Benchmark for Nd2Zn5Sn (Cmcm)

### Volume
| source | value | notes |
|---|---|---|
| experiment | 20.81 Å³/atom | 200 K, diffraction |
| r2SCAN meta-GGA | 20.57 Å³/atom | calculated |